First-principles data

matlockite-type BaFCl (P4/nmm) by DFT (PBEsol) -> V/N 23 Å³/atom [measured: volume = 23.56 Å³/atom (diffraction)]
Pd<sub>2</sub>P<sub>4</sub>S<sub>5</sub>O<sub>7</sub> (P1) by DFT (r2SCAN) -> ρ 3.391 g cm⁻³, mean nearest-neighbour (NN) spacing 1.725 angstrom, unit-cell parameter a 4.426 angstrom, lattice constant b 5.140 angstrom, c 13.12 angstrom, mean nearest-neighbour (NN) separation for oxygen 1.560 angstrom
Mg2SSe (P-4m2), +1.5% biaxial strain in the (100) plane by PET-MAD-S 1.6 (machine-learned potential) -> strain-induced change in total energy 3.079 meV per atom, half-trace of the in-plane stress tensor (compression negative) 1.350 GPa
HfZrCN (Pmm2) by DFT (r2SCAN) -> DOS within ~0.2 eV of E<sub>F</sub> 0.397 states/eV per atom
RbKBaSrBr<sub>6</sub> (R3) by DFT (LDA) (remark: doubtful: it relaxed to a cell whose proportions differ from the given one's by over 8%) -> heat of formation -2.5 eV/atom
MgHg<sub>3</sub>Se<sub>4</sub> (Pm-3m) by hybrid DFT (HSE06) -> bulk modulus 68 GPa
Ca<sub>3</sub>Al<sub>4</sub>Ga<sub>2</sub> (P-62m) by PBEsol+SOC (remark: doubtful: it includes the strain energy of another functional's geometry) -> heat of formation -0.4 eV/atom
CoAl<sub>2</sub>Cu (P4/mmm) by hybrid DFT (HSE06) -> DOS within ~0.4 eV of E<sub>F</sub> 0.186 states/eV per atom, electron spin polarization in an energy window around E<sub>F</sub> -8.97 %, largest atomic spin magnetic moment 1.252 μB
ScRu<sub>2</sub>P<sub>2</sub> (I4/mmm) by DFT (PBEsol) -> V/N 14 Å³/atom
Hf<sub>6</sub>Mn<sub>3</sub>NiIr<sub>2</sub> (Immm) by MACE-MPA-0 (machine-learned potential) -> G<sub>Hill</sub> 68.73 GPa, Young's modulus E in the Hill approximation 180.6 GPa, max. Γ phonon freq. (computed cell) 190.6 cm⁻¹, mixing energy relative to Hf<sub>2</sub>MnIr and Hf<sub>2</sub>MnNi in the Fm-3m structure 5.278 meV per atom, ν (Hill average) 0.314, speed of sound (longitudinal, polycrystalline) 4.235 km s⁻¹
Ti<sub>2</sub>AlC (R-3m), under biaxial strain of -1.5% in the (11-20) plane by DFT (PBEsol) -> V/N 13 Å³/atom
SnSi3 (Imm2), -1.6% uniaxial strain along [001] by CHGNet 0.3.0 (machine-learned potential) (remark: without LO-TO splitting) -> highest optical phonon frequency at Γ 331 cm⁻¹
Ni<sub>6</sub>SnSb (P-6m2) by DFT (r2SCAN) -> ρ 9.816 g cm⁻³, mean nearest-neighbour (NN) spacing 2.551 angstrom, unit-cell parameter a 5.234 angstrom, c 4.226 angstrom, average distance from the Sn site to its 12 nearest neighbors 2.624 angstrom
CsISO2 (Cm) by hybrid DFT (HSE06) -> mixing energy relative to CsIO<sub>3</sub> and CsIS<sub>3</sub> in the R3m structure 56.69 meV per atom
YGa<sub>6</sub>AlN<sub>8</sub> (P-42m) by PET-OMAD-S (machine-learned potential) -> V/N 12 Å³/atom
SrSi2-type BaSi<sub>2</sub>, under biaxial strain of +1% in the (111) plane by HISS -> V/N 25 Å³/atom [measured: unstrained BaSi2 (P-3m1): volume = 25.20 Å³/atom (diffraction)]